DFT results

[PBE+D3(BJ)] HgF2 [Fm-3m]: volume = 15 A^3/atom [experimental value: volume = 14.17 Å³/atom (diffraction)]
[PET-OMAD-S (machine-learned potential)] minrecordite (ZnCaC2O6): volume = 11 A^3/atom